Simulation summary

Formula	Space group	System	Functional	Mean atomic volume [Å^3/atom]	expt.
wurtzite InSb	P63mc	-0.8% uniaxial strain along [1-100]	SevenNet-0 (machine-learned potential)	36.5	unstrained InSb (F-43m): volume = 34.12 Å³/atom (diffraction)
InGaPAs	P-4m2	-1.2% biaxial strain in the (110) plane	PBE	24.7	-
MgS₅Zn₄	R3m, #160	-1.2% uniaxial strain parallel to [112̄0]	r²SCAN	20.0	-
N₄Nb₃Ta	Pmm2, #25	+4.5% isotropic strain within the (001) plane	PBEsol	11.4	-
BiPb₁₁	Pmm2, #25	-1.6% uniaxial strain parallel to [001]	optB88-vdW	33.3	-
Pb₂ZrTiO₆ (PZT 50/50)	Pmm2, #25	+1.5% isotropic strain within the (010) plane	PBE	14.6	-
CdZnO2	Pmc21	P1 order with 67% unlike pairs	MACE-MPA-0 (machine-learned potential)	14.5	-
α-GeTe	R3m	-	PBEsol	26.2	GeTe (Fm-3m): volume = 27.27 Å³/atom (diffraction)
N₂SrZr	R3̄m, #166	-	PBE	14.7	-
Li₂NbO₆Ta	Amm2, #38	-	SevenNet-0 (machine-learned potential)	14.7	-
Ni₂Ta	I4/mmm, #139	at a pressure of 15 GPa	r²SCAN	12.2	Ni2Ta (I4/mmm) at ambient pressure: volume = 13.11 Å³/atom (diffraction)
GeNaNiO₄	P2₁2₁2₁, #19	-	PBE+U	15.0	-
CrN	I4/mmm	-0.5% biaxial strain in the (001) plane	PBEsol	8.4	unstrained CrN (Fm-3m): volume = 8.92 Å³/atom (diffraction)
FeNiV₆	Pm3̄, #200	-	LDA	11.9	-
AuCs₂F₆Mn	Fm3̄m, #225	-	PBE+U	18.0	-
MgSr	Pm3̄m, #221	-	PBEsol+D3(BJ)	33.3	-
Cr4AlSnC2	P-6m2	-1.2% biaxial strain in the (0001) plane	PBEsol	11.4	-
Al₄S₃Se	Pm, #6	-	PET-MAD-S 1.6 (machine-learned potential)	23.9	-
Co₂Fe₃Ni	P4/mmm, #123	-3% isotropic strain within the (001) plane	PBE	11.5	-
Ba₂NbO₆Ti	P4/mmm, #123	-	PBEsol	13.2	-
Au3NiCu4Sn4	Amm2	-	PBEsol	16.9	-
FeSTeZr₆	P6̄, #174	-	PBEsol	19.1	-
AlAs₅Ga₆P₂	R3m, #160	+2% uniaxial strain parallel to [0001]	GFN1-xTB (tight binding)	23.5	-
Pb3SnSeTe3	P4/mmm	-	LDA	30.4	-